First-principles data

Task: estimate the hybrid DFT (HSE06) result for ordered Rb2S0.5Te0.5 (R-3m, #166).
Answer: theoretical minimum direct band gap 2.669 eV

Task: estimate the HSE06@PBE result for Ba2AgSb (Fm-3m, #225) (-1% biaxial strain parallel to (110)).
Answer: theoretical minimum direct band gap 0.931 eV

Task: estimate the GW (G0W0@PBEsol) result for ordered CuIn0.5Ga0.5O2 (P-3m1, #164).
Answer: theoretical minimum direct band gap 1.983 eV

Q: What does HSE06@PBE give for ordered Sn0.5Ge0.5O2 (Pmn21, #31) ([001], [100] shear strain component = +2.25%)?
A: The theoretical minimum direct band gap is 2.364 eV.

Task: estimate the r2SCAN+rVV10 result for Sc3In3AlN7 (Cm, #8).
Answer: theoretical minimum direct band gap 1.746 eV

Q: What does AM05 give for ordered Sn0.75Si0.25O2 (Pmmm, #47) (+2% biaxial strain parallel to (010))?
A: The theoretical minimum direct band gap is 0.439 eV.

Q: What does DFT (PBEsol) give for Ga2GeSiO7 (Cm, #8)?
A: The theoretical minimum direct band gap is 2.292 eV.

Q: What does HSE06@PBE give for Ba2AlTaO6 (P4/mmm) (+3.6% shear strain between [100] and [001])?
A: The theoretical minimum direct band gap is 3.111 eV.

Task: estimate the DFT (PBEsol) result for cubic potassium silicofluoride (Fm-3m, #225) (+3% uniaxial deformation along [111], cell otherwise fixed).
Answer: theoretical minimum direct band gap 7.315 eV
Experimentally, unstrained K2SiF6 (Fm-3m) has an optical gap of 9.6 eV (powder, 7.3 K, exciton peak in synchrotron VUV luminescence excitation spectrum).

Q: What does HSE06@PBE give for ordered Sn0.5GeSi1.5N4 (Pm, #6)?
A: The theoretical minimum direct band gap is 4.026 eV.

Q: What does DFT (PBEsol) give for ordered GaAs0.6Sb0.4 (Cm, #8) (-3.6% biaxial strain parallel to (001)) (remark: doubtful: the gap is so narrow that the bands may be crossed or inverted)?
A: The theoretical minimum direct band gap is 0.076 eV.
In the lab, GaAs0.6Sb0.4 (alloy, F-43m) shows a band gap of 0.95 eV (298 K, E0 transition; flash-evaporated films and bulk samples, optical measurement).

Task: estimate the DFT (PBE) result for Y2Sc3N5 (I4/mmm) (remark: doubtful: the gap is so narrow that the bands may be crossed or inverted).
Answer: theoretical minimum direct band gap 0.147 eV

Task: estimate the PBE+D3(BJ) result for Sr2PbSnF8 (P4mm, #99) (with the lattice vectors of Ba2PbSnF8).
Answer: theoretical minimum direct band gap 3.580 eV

Task: estimate the GW (G0W0@PBE) result for SrAs2O6 (P-31m, #162) (with the lattice vectors of CaAs2O6).
Answer: theoretical minimum direct band gap 6.228 eV

Task: estimate the PBE0 result for ordered CoGe0.25Si0.75 (R3, #146) (pressure: 4.5 GPa) (remark: doubtful: the step to a band edge, which was taken from another method's bands, may not hold here).
Answer: theoretical minimum direct band gap 0.873 eV

Q: What does HSE03 give for an isolated sheet of ordered SnS0.5Se0.5 (remark: doubtful: the k-points may have missed a band edge, or a crossing of bands)?
A: The theoretical minimum direct band gap is 1.353 eV.

Q: What does HSE06@PBE give for In2AlGaP3As (Pmm2) (at 3 GPa)?
A: The theoretical minimum direct band gap is 1.824 eV.

Task: estimate the PBE+D3(BJ) result for gallium sesquisulfide (Ga2S3) (R-3c, #167).
Answer: theoretical minimum direct band gap 0.446 eV
In the lab, Ga2S3 (monoclinic, Cc) shows a band gap of 3.05 eV (single crystal, 300 K, thermoreflectance).

Q: What does DFT (PBEsol) give for Zn2Sn3O8 (C2/m, #12) (pressure: 4.5 GPa)?
A: The theoretical minimum direct band gap is 1.507 eV.

Q: What does PBE0 give for hexagonal diamond Si (P63/mmc) (-0.5% uniaxial strain along [1-100])?
A: The theoretical minimum direct band gap is 2.497 eV.
Experimentally, unstrained Si (Fd-3m) has a smallest direct gap of 3.29 eV (single crystal, 300 K, low-field Schottky-barrier electroreflectance).

Q: What does DFT (PBE) give for InGa2P3 (Imm2, #44) (+2% biaxial strain parallel to (001))?
A: The theoretical minimum direct band gap is 1.115 eV.

Q: What does LAK give for ordered NaTa0.5Nb0.5O3 (P4/mmm, #123)?
A: The theoretical minimum direct band gap is 2.767 eV.

Task: estimate the WC result for cubic Rb2KInF6 (+3.6% biaxial strain parallel to (001)).
Answer: theoretical minimum direct band gap 5.353 eV

Task: estimate the r2SCANh result for 4H-zinc(II) sulfide (ε_biax = +1.5% in the (0001) plane, all other strains zero).
Answer: theoretical minimum direct band gap 3.375 eV
Measurements on unstrained ZnS (4H, P63mc) find a band gap of 3.85 eV.

Q: What does HSE06@PBE give for Ba3Zr2HfO9 (P-3m1, #164)?
A: The theoretical minimum direct band gap is 5.334 eV.

Task: estimate the DFT (r2SCAN) result for ordered Na0.8Li0.2F (I4/mmm, #139) (+2% biaxial strain parallel to (001)).
Answer: theoretical minimum direct band gap 7.119 eV

Task: estimate the GW (G0W0@PBE) result for ordered Mg0.5Zn0.5O (P3m1, #156) (+0.5% biaxial strain parallel to (0001)).
Answer: theoretical minimum direct band gap 3.397 eV
When Mg0.5Zn0.5O (alloy, P63mc) is measured, the band gap is 4.5 eV (film).

Q: What does PW91 give for Na3Li3CdBr8 (C2/m, #12) (-1.5% biaxial strain parallel to (100))?
A: The theoretical minimum direct band gap is 3.578 eV.

Q: What does HSE06@PBE give for K2TaSbO6 (P4/mmm, #123) (+2% uniaxial deformation along [110])?
A: The theoretical minimum direct band gap is 2.911 eV.

Task: estimate the r2SCANh result for 2H-tungsten telluride.
Answer: theoretical minimum direct band gap 1.457 eV

Task: estimate the hybrid DFT (HSE06) result for Ca2AuAs (Fm-3m, #225) (ε_biax = +3% in the (110) plane, all other strains zero).
Answer: theoretical minimum direct band gap 0.303 eV

Q: What does PBE0+D3(BJ) give for ordered In0.25Ga0.5Al0.25Sb (R3m, #160)?
A: The theoretical minimum direct band gap is 0.950 eV.